compound	space group	system	method	remark	volume [Å³ per atom]	lab value
AlIn3Sc2N6	Cmmm, no. 65	-	DFT-r2SCAN	-	11.6	-
RuZrN	P4/nmm, no. 129	-	SCAN	-	12.8	-
Pb5Se3Te2	Immm	at 2 GPa	GFN1-xTB (tight binding)	-	27.0	-
InBi2Te4Cl	C2/m, no. 12	-	DFT-PBEsol	-	31.9	-
ZnCu2SiSe2Te2	Fmm2, no. 42	-	LDA+U	-	22.6	-
CuIn2AsTe2	I-4m2	-	BEEF-vdW	-	31.5	-
Zn2SeTe	P-4m2, no. 115	under uniaxial strain of +1.5% in the [001] direction	r2SCAN+D3(BJ)	-	25.3	-
AuCu3	I4/mmm	-	BEEF-vdW	-	14.0	AuCu3 (Pm-3m): volume = 13.08 Å³/atom (diffraction)
CNH6F	R3m, no. 160	under biaxial strain of +1% in the (0001) plane	PBEsol+D3(BJ)	-	8.1	-
SnAg2BaS2Se2	C2, no. 5	under biaxial strain of +2% in the (001) plane	DFT-HSE06	-	27.9	-
SrAuP	P-6m2	-	PET-OMAD-S (machine-learned potential)	-	22.6	-
Ti3Zn2Si	P4/mmm	-	LAK	-	15.5	-
PtHfS4	P-3m1, no. 164	under biaxial strain of -2% in the (0001) plane	DFT (LDA)	-	18.7	-
ZrTe2S6	C2/m, no. 12	-	r2SCAN+D3(BJ)	-	24.4	-
chalcopyrite AlCuTe2	-	at 1 gigapascals	rVV10	-	28.1	-
Ag3Ti	P6_3/mmc, no. 194	under biaxial strain of +2% in the (0001) plane	HSE03	doubtful	18.2	-
W2Ge	P-3m1, no. 164	-	r2SCAN+rVV10	-	15.8	-
Ga2SrB2O7	R32, no. 155	-	SevenNet-l3i5 (machine-learned potential)	-	15.1	Ga2SrB2O7 (Cmcm): volume = 11.67 Å³/atom (diffraction)
AlAg2	Cm, no. 8	-	PET-OMat-S (machine-learned potential)	-	17.0	-
Tl2Ag2S3Se	C2, no. 5	-	PET-MAD-S 1.6 (machine-learned potential)	-	26.4	-
NaKSeO4	I-4	-	SevenNet-0 (machine-learned potential)	-	21.3	-
ZnSbTe	Pmn2_1, no. 31	-	r2SCAN+SOC	-	26.8	-
Co2AlGe2	P-3m1	+2% biaxial strain in the (0001) plane	DFT-r2SCAN	-	13.6	-
CuAg9	P4/mmm, no. 123	-	EAM (force field)	-	16.7	-